Calculated properties

r2SCAN+rVV10 run on (XeF₂)(TeF₆) [R-3, rhombohedral] finished: volume = 19 Å³ per atom
r2SCAN run on Y₆Ge₁₇ [P6₃/mcm, hexagonal] finished: volume = 22 Å³ per atom
r2SCAN run on Hf2RuPb2 [I4/mmm] finished: volume = 23 Å³ per atom
r2SCAN run on Sr₃GaN₃ [P6₃/m, hexagonal] finished: volume = 19 Å³ per atom; vs lab value: volume 19.25 Å³/atom (235 K, diffraction)
r2SCAN run on KLaTeO₅ [Pnma, orthorhombic] finished: volume = 14 Å³ per atom
r2SCAN run on Cs₂Hf₄Sb₄ON [P4/mmm, tetragonal] finished: volume = 28 Å³ per atom
r2SCAN+rVV10 run on Ca₂₀PbHgSn₆As₆Se₁₈ [P31m, trigonal] finished: volume = 27 Å³ per atom
r2SCAN run on Ho₃Ni₆Ga₂ [Im-3m, cubic] finished: volume = 15 Å³ per atom
r2SCAN run on ZrNb₂C₃ [C2/m, monoclinic] finished: volume = 12 Å³ per atom
r2SCAN run on SrCa₂Ru₄Si₄ [I4mm, tetragonal] finished: volume = 19 Å³ per atom
r2SCAN run on MnAl2B [Pmmm] finished: volume = 12 Å³ per atom
r2SCAN run on Ti₄Mo₂N₇ [P-3m1, trigonal] finished: volume = 10 Å³ per atom
r2SCAN run on half-Heusler HfPdSn finished: volume = 21 Å³ per atom; vs lab value: volume 20.83 Å³/atom (diffraction)
r2SCAN run on Cs6CaV2O8Te [P-3m1] finished: volume = 29 Å³ per atom
r2SCAN run on ZrNi₂Cd₃ [Fd-3m, cubic] finished: volume = 17 Å³ per atom
r2SCAN run on Ba2LaReO6 [I4/m] finished: volume = 16 Å³ per atom
r2SCAN+rVV10 run on CaAgSF [Ibam, orthorhombic] finished: volume = 17 Å³ per atom
r2SCAN+rVV10 run on CdZnS₂ [Cmmm, orthorhombic] finished: volume = 23 Å³ per atom
r2SCAN run on KTb₃Cu₈Si₈ [P4/mmm, tetragonal] finished: volume = 16 Å³ per atom
r2SCAN run on KFe₁₂Sb₆ [P-31m, trigonal] finished: volume = 18 Å³ per atom
r2SCAN run on BaAu₂GeS₄ [I222, orthorhombic] finished: volume = 25 Å³ per atom
r2SCAN run on Sc₃ZrAs₄ [P4/mmm, tetragonal] finished: volume = 20 Å³ per atom
r2SCAN run on FeCr2N3 [C2/m] finished: volume = 9 Å³ per atom
r2SCAN+rVV10 run on ZnSn(BO3)2 [R-3] finished: volume = 10 Å³ per atom
PBEsol run on Ir4GaGe3 [Pm] finished: volume = 15 Å³ per atom
r2SCAN run on Zr₆CoAl₂ [P-62m, hexagonal] finished: volume = 20 Å³ per atom
r2SCAN+rVV10 run on CsBaTa₃Ru₈In₂Sn₅ [Pmm2, orthorhombic] finished: volume = 23 Å³ per atom
r2SCANh run on Ag2Al2Se3S [C2] finished: volume = 24 Å³ per atom
r2SCAN run on Ca₃N₂ [C2/m, monoclinic] finished: volume = 17 Å³ per atom
r2SCAN+rVV10 run on CsAl₂Ti₄N₃ [P-3, trigonal], spin polarisation off finished: volume = 21 Å³ per atom
r2SCAN+rVV10 run on KBeAlTe₃ [C2/c, monoclinic] finished: volume = 31 Å³ per atom
r2SCAN+rVV10 run on Ba2Pt [Pnma] finished: volume = 35 Å³ per atom